{"compound": "Ba2IrO4", "space_group": "I41/acd", "method": "r2SCAN meta-GGA", "site moments (Ir) [μB]": 0.45, "experiment": "Ba2IrO4 (I4/mmm): ordered moment 0.34 μB (for Ir, muon spin rotation)"}
{"compound": "Ir3NiLa2", "space_group": "R-3m", "method": "r2SCAN meta-GGA", "nearest neighbours (Ni–Ir) [Å]": 2.64, "nearest neighbours (La–Ir) [Å]": 3.06}
{"compound": "Ba2Pd12P7", "space_group": "P-3", "method": "r2SCAN meta-GGA", "electrons per atom (filled shells, Ba 5p)": 6.0, "band centre from the Fermi level (filled shells, Ba 5p) [eV]": -13.01, "electrons per atom (filled shells, Pd 4d)": 9.2, "band centre from the Fermi level (filled shells, Pd 4d) [eV]": -3.49, "electrons per atom (filled shells, P 3p)": 3.7, "band centre from the Fermi level (filled shells, P 3p) [eV]": -4.30}
{"compound": "Al3Ta4Ti2C3", "space_group": "C2/c", "method": "r2SCAN meta-GGA", "resistivity times mean free path along worst axis [×10⁻¹⁶ Ω m²]": 32.7}
{"compound": "RbKSrCl4", "space_group": "I4mm", "method": "r2SCAN+rVV10 shifted to the HSE06 gap", "onset of direct absorption at 1 per μm [eV]": 6.01, "theoretical onset above band gap [eV]": 0.13, "onset of direct absorption at 10 per μm [eV]": 7.09, "direct absorption at 589 nm [per μm]": 0.00, "efficiency of an ideal solar cell 0.5 μm thick by direct absorption [%]": 0.0}
{"compound": "Sn8PdCa2", "space_group": "P4/mmm", "method": "r2SCAN meta-GGA", "states at the Fermi level [per eV per atom]": 0.38}
{"compound": "Ir2MnLa2", "space_group": "Immm", "method": "r2SCAN meta-GGA", "theoretical band gap [eV]": 0.00}
{"compound": "C12H19N3O3", "space_group": "P21", "method": "r2SCAN+rVV10 shifted to the HSE06 gap", "onset of direct absorption at 1 per μm [eV]": 5.44, "theoretical onset above band gap [eV]": 0.11, "onset of direct absorption at 10 per μm [eV]": 5.60, "direct absorption at 589 nm [per μm]": 0.00, "efficiency of an ideal solar cell 0.5 μm thick by direct absorption [%]": 0.0}
{"compound": "UPdBaO6", "space_group": "P-31c", "method": "r2SCAN meta-GGA", "hole mass (in the ab plane) [m_e]": 1.9, "hole mass (along c) [m_e]": 1.6}
{"compound": "MnAu", "space_group": "P4/mmm", "method": "r2SCAN meta-GGA", "net moment [μB per atom]": 0.00}
{"compound": "BaIr4In2Ge4", "space_group": "I-42m", "method": "r2SCAN meta-GGA", "electrons per atom (filled shells, Ba 5p)": 5.9, "band centre from the valence band top (filled shells, Ba 5p) [eV]": -13.13, "electrons per atom (filled shells, Ir 5d)": 8.1, "band centre from the valence band top (filled shells, Ir 5d) [eV]": -3.02, "electrons per atom (filled shells, In 5s)": 1.3, "band centre from the valence band top (filled shells, In 5s) [eV]": -5.41}
{"compound": "CrTi3Sb2P6O24", "space_group": "P1", "method": "r2SCAN+U", "gap slope with pressure [meV/GPa]": -20.0, "theoretical gap slope with log volume [eV]": 0.96, "theoretical least direct gap slope with log volume [eV]": 0.70, "log moment slope with log volume": 0.07, "hydrostatic bulk modulus [GPa]": 47.9}